DFT results

When ScNiGa2 (space group Cmcm) is calculated with r2SCAN meta-GGA, the number of 4p electrons per gallium atom in filled states is 2.4 and the Ga 4p-band center vs. E_F (occupied states) is -3.25 eV.
We ran r2SCAN+rVV10 on tetragonal Fr2CuCl5 (space group I4mm, no. 107) and found that its number of 3d electrons per copper atom in filled states is 9.3, its Cu 3d-band center vs. VBM (occupied states) is -3.01 eV, its number of 3p electrons per chlorine atom in filled states is 5.5 and its Cl 3p-band center vs. VBM (occupied states) is -1.87 eV.
When perovskite InCrO3 is calculated with r2SCAN+U, the ∂E_g/∂p is 16.0 meV/GPa, the theoretical band-gap deformation potential dE_g/d ln V is -3.35 eV, the theoretical direct-gap volume deformation potential a_V is -1.52 eV, the logarithmic derivative of the magnetic moment with respect to volume is 0.21 and the bulk modulus is 210 GPa.
We ran r2SCAN meta-GGA on orthorhombic CrAu14In (space group Amm2, no. 38) and found that its saturation magnetic polarisation J_s is 0.18 T and its spin polarisation P(E_F) is -11 %.
When triclinic C8H19NO8 (space group P-1, no. 2) is calculated with r2SCAN+rVV10, the d_NN(H–O) is 0.98 Å, the d_NN(H–N) is 1.03 Å, the d_NN(C–H) is 1.09 Å and the d_NN(C–O) is 1.22 Å.
When monoclinic Ge3Cl5F (space group Cm, no. 8) is calculated with HSE06 hybrid DFT, the theoretical E_g is 3.84 eV.
When high-temperature hexagonal BaAl2O4 is calculated with r2SCAN meta-GGA, the conduction-band effective mass is 0.47 m₀.
We ran r2SCAN meta-GGA on monoclinic VMo2S4 (space group C2/c, no. 15) and found that its elastic shear modulus is 70.4 GPa, its Young's modulus is 172 GPa, its lateral contraction ratio ν is 0.22, its D_calc is 5.31 g/cm³, its bulk modulus is 100 GPa and its universal anisotropy index A^U is 0.23.
We ran r2SCAN+U on monoclinic Bi3NiMn2O9 (space group C2/c, no. 15) and found that its average Bader volume of Bi is 16.8 Å^3, its average Bader volume of Ni is 8.2 Å^3, its average Bader volume of Mn is 7.1 Å^3 and its average Bader volume of O is 11.5 Å^3.
When Bi3Ni18AsS16 (space group I4/mmm) is calculated with r2SCAN meta-GGA, the average Bader volume of Bi is 21.9 Å^3, the average Bader volume of Ni is 10.9 Å^3, the average Bader volume of As is 17.0 Å^3 and the average Bader volume of S is 17.7 Å^3.
We ran r2SCAN meta-GGA on monoclinic Ca8MgPd2 (space group C2/m, no. 12) and found that its (ρλ)_max (worst transport axis) is 25.8 ×10⁻¹⁶ Ω m².
As measured, CuCrS2 (R3m) has a smallest direct gap of 1.21 eV (nanostructure, UV-vis-NIR absorption). When trigonal CuCrS2 (space group P3m1, no. 156) is calculated with HSE06 hybrid DFT, the theoretical min. direct gap is 1.91 eV.